[DFT-HSE06] monoclinic SiGeO4 (Cc, No. 9): mass per unit volume = 2.859 g/cm³, a-axis lattice constant = 5.054 Å, b = 8.943 Å, lattice parameter c = 8.466 Å, angle between the a and c axes of the conventional cell = 90.10 °
[DFT-PBEsol] orthorhombic CuSn5 (Cmmm, No. 65): mass per unit volume = 7.697 g/cm³, ⟨dNN⟩ = 2.960 Å, a-axis lattice constant = 5.381 Å, b = 15.83 Å, lattice parameter c = 3.329 Å, average distance from the Cu site to its 12 nearest neighbors = 3.168 Å
[DFT-r2SCAN] Ti3Ir2ZnGa2Al (Amm2): mass per unit volume = 9.322 g/cm³, ⟨dNN⟩ = 2.614 Å, a-axis lattice constant = 2.964 Å, b = 12.58 Å, lattice parameter c = 7.258 Å, average distance from the Zn site to its 11 nearest neighbors = 2.693 Å
[DFT-r2SCAN] HfPdCuSi2 (I-4m2): mass per unit volume = 9.086 g/cm³, ⟨dNN⟩ = 2.442 Å, a-axis lattice constant = 3.778 Å, lattice parameter c = 10.36 Å, average distance from the Pd site to its 8 nearest neighbors = 2.528 Å
[DFT-r2SCAN] LaNi2Ge2 (I4/mmm): mass per unit volume = 7.694 g/cm³, ⟨dNN⟩ = 2.548 Å, a-axis lattice constant = 4.185 Å, lattice parameter c = 9.894 Å, average distance from the Ni site to its 4 nearest neighbors = 2.375 Å; vs expt.: a = 4.186, c = 9.904 Å (ThCr2Si2-type body-centred tetragonal, 300 K, powder XRD)
[DFT-r2SCAN] cubic NbVW2 (Fm-3m, No. 225): mass per unit volume = 13.59 g/cm³, ⟨dNN⟩ = 2.728 Å, a-axis lattice constant = 6.300 Å, average distance from the W site to its 8 nearest neighbors = 2.728 Å
[DFT-r2SCAN] orthorhombic Sr2PtZn (Amm2, No. 38): mass per unit volume = 6.332 g/cm³, ⟨dNN⟩ = 2.875 Å, a-axis lattice constant = 4.429 Å, b = 4.524 Å, lattice parameter c = 11.40 Å, minimum nearest-neighbour distance for Pt = 2.558 Å
[DFT-r2SCAN] monoclinic Ca2Ge3 (C2/m, No. 12): mass per unit volume = 4.041 g/cm³, ⟨dNN⟩ = 2.694 Å, a-axis lattice constant = 6.043 Å, b = 5.937 Å, lattice parameter c = 6.878 Å, angle between the a and c axes of the conventional cell = 97.05 °
[DFT-PBEsol] monoclinic NbWCN (Pm, No. 6): mass per unit volume = 11.97 g/cm³, ⟨dNN⟩ = 2.185 Å, a-axis lattice constant = 5.061 Å, b = 2.839 Å, lattice parameter c = 5.848 Å, angle between the a and c axes of the conventional cell = 90.01 °
[DFT-HSE06] hexagonal NaAgS (P63/mmc, No. 194): mass per unit volume = 4.363 g/cm³, ⟨dNN⟩ = 2.712 Å, a-axis lattice constant = 4.321 Å, lattice parameter c = 7.671 Å, average distance from the Na site to its 12 nearest neighbors = 3.147 Å
[DFT-r2SCAN] Li2KInCl6 (R-3): mass per unit volume = 2.378 g/cm³, ⟨dNN⟩ = 2.586 Å, a-axis lattice constant = 6.415 Å, lattice parameter c = 22.36 Å, average distance from the K site to its 6 nearest neighbors = 3.163 Å
[DFT-r2SCAN] monoclinic MgCd2BeSe4 (Pm, No. 6): mass per unit volume = 4.760 g/cm³, ⟨dNN⟩ = 2.433 Å, a-axis lattice constant = 6.787 Å, b = 4.099 Å, lattice parameter c = 7.197 Å, angle between the a and c axes of the conventional cell = 90.01 °
[DFT-r2SCAN] orthorhombic YInS3 (Pnma, No. 62): mass per unit volume = 4.502 g/cm³, ⟨dNN⟩ = 2.601 Å, a-axis lattice constant = 7.061 Å, b = 9.672 Å, lattice parameter c = 6.479 Å, average S-site bond length (first coordination sphere) = 2.667 Å
[DFT-r2SCAN] SrCuAs (P63/mmc): mass per unit volume = 5.598 g/cm³, ⟨dNN⟩ = 2.722 Å, a-axis lattice constant = 4.250 Å, lattice parameter c = 8.575 Å, average distance from the Cu site to its 3 nearest neighbors = 2.454 Å; vs expt.: a = 4.273 Å (X-ray diffraction)
[DFT-r2SCAN] tetragonal Y3Fe2Zn (P4/mmm, No. 123): mass per unit volume = 5.646 g/cm³, ⟨dNN⟩ = 2.970 Å, a-axis lattice constant = 3.599 Å, lattice parameter c = 10.08 Å, average distance from the Fe site to its 8 nearest neighbors = 2.983 Å
[DFT-r2SCAN] Rh2Ga2Sn (P-3m1): mass per unit volume = 9.112 g/cm³, ⟨dNN⟩ = 2.506 Å, a-axis lattice constant = 4.362 Å, lattice parameter c = 5.132 Å, average distance from the Ga site to its 11 nearest neighbors = 2.853 Å
[DFT-r2SCAN] Mo2Al (Cmcm): mass per unit volume = 7.878 g/cm³, ⟨dNN⟩ = 2.662 Å, a-axis lattice constant = 4.468 Å, b = 9.162 Å, lattice parameter c = 4.508 Å, average Mo-site bond length (first coordination sphere) = 2.827 Å
[DFT-PBEsol] monoclinic Y2Tl2TeS3 (Cm, No. 8): mass per unit volume = 6.249 g/cm³, ⟨dNN⟩ = 2.875 Å, a-axis lattice constant = 15.28 Å, b = 4.062 Å, lattice parameter c = 7.011 Å, angle between the a and c axes of the conventional cell = 98.33 °
[DFT-r2SCAN] B2NP (R3m): mass per unit volume = 3.158 g/cm³, ⟨dNN⟩ = 1.688 Å, a-axis lattice constant = 2.915 Å, lattice parameter c = 28.54 Å, average B-site bond length (first coordination sphere) = 1.773 Å
[DFT-r2SCAN] tetragonal PtZnAg2 (P4mm, No. 99): mass per unit volume = 12.54 g/cm³, ⟨dNN⟩ = 2.704 Å, a-axis lattice constant = 2.896 Å, lattice parameter c = 7.522 Å, average distance from the Zn site to its 12 nearest neighbors = 2.750 Å
[DFT-r2SCAN] tetragonal MnFe (P4/mmm, No. 123): mass per unit volume = 9.045 g/cm³, ⟨dNN⟩ = 2.430 Å, average distance between Fe and its 12 nearest neighbours = 2.432 Å, average distance between Mn and its 12 nearest neighbours = 2.432 Å
[DFT-r2SCAN] cubic CaAuCu4 (F-43m, No. 216): mass per unit volume = 9.175 g/cm³, ⟨dNN⟩ = 2.638 Å, a-axis lattice constant = 7.085 Å, average distance from the Au site to its 16 nearest neighbors = 2.969 Å
[DFT-PBEsol] orthorhombic Ta2NbV2 (Amm2, No. 38): mass per unit volume = 11.70 g/cm³, ⟨dNN⟩ = 2.703 Å, a-axis lattice constant = 4.453 Å, b = 4.458 Å, lattice parameter c = 15.92 Å, average distance between Ta and its 8 nearest neighbours = 2.759 Å
[DFT-HSE06] rhombohedral CsFeF6 (R-3m, No. 166): mass per unit volume = 3.429 g/cm³, ⟨dNN⟩ = 1.924 Å, a-axis lattice constant = 7.961 Å, lattice parameter c = 8.012 Å, average distance from the Cs site to its 12 nearest neighbors = 3.253 Å
[DFT-r2SCAN] In3BN2P2 (P-4m2): mass per unit volume = 5.508 g/cm³, ⟨dNN⟩ = 2.134 Å, a-axis lattice constant = 3.553 Å, lattice parameter c = 10.63 Å, average In-site bond length (first coordination sphere) = 2.174 Å
[DFT-PBEsol] monoclinic Mg3Hg2Se3Te2 (Cm, No. 8): mass per unit volume = 5.422 g/cm³, ⟨dNN⟩ = 2.631 Å, a-axis lattice constant = 22.68 Å, b = 4.397 Å, lattice parameter c = 6.162 Å, angle between the a and c axes of the conventional cell = 105.6 °
[DFT-r2SCAN] monoclinic La3YB4S12 (Pm, No. 6): mass per unit volume = 3.289 g/cm³, ⟨dNN⟩ = 2.073 Å, a-axis lattice constant = 6.098 Å, b = 10.04 Å, lattice parameter c = 7.696 Å, angle between the a and c axes of the conventional cell = 90.25 °
[DFT-r2SCAN] monoclinic ScVO4 (C2/m, No. 12): mass per unit volume = 3.490 g/cm³, ⟨dNN⟩ = 1.817 Å, a-axis lattice constant = 12.41 Å, b = 3.727 Å, lattice parameter c = 6.850 Å, angle between the a and c axes of the conventional cell = 106.2 °; vs expt.: ScVO4 (I41/amd): density 3600 kg/m³
[DFT-PBEsol] tetragonal BaAl2Ga2 (I4/mmm, No. 139): mass per unit volume = 5.043 g/cm³, ⟨dNN⟩ = 2.786 Å, a-axis lattice constant = 4.444 Å, lattice parameter c = 11.03 Å, average distance from the Ga site to its 4 nearest neighbors = 2.643 Å
[DFT-r2SCAN] tetragonal WRh2Al (P4/mmm, No. 123): mass per unit volume = 12.46 g/cm³, ⟨dNN⟩ = 2.607 Å, a-axis lattice constant = 2.822 Å, lattice parameter c = 6.977 Å, average distance from the W site to its 12 nearest neighbors = 2.768 Å
[DFT-r2SCAN] tetragonal TiIr2Zn (P4/mmm, No. 123): mass per unit volume = 14.68 g/cm³, ⟨dNN⟩ = 2.642 Å, a-axis lattice constant = 4.143 Å, lattice parameter c = 3.280 Å, average distance from the Zn site to its 12 nearest neighbors = 2.738 Å
[DFT-r2SCAN] tetragonal CaPd2P4 (I4/mmm, No. 139): mass per unit volume = 4.719 g/cm³, ⟨dNN⟩ = 2.367 Å, a-axis lattice constant = 6.976 Å, lattice parameter c = 5.448 Å, average distance from the Ca site to its 24 nearest neighbors = 3.623 Å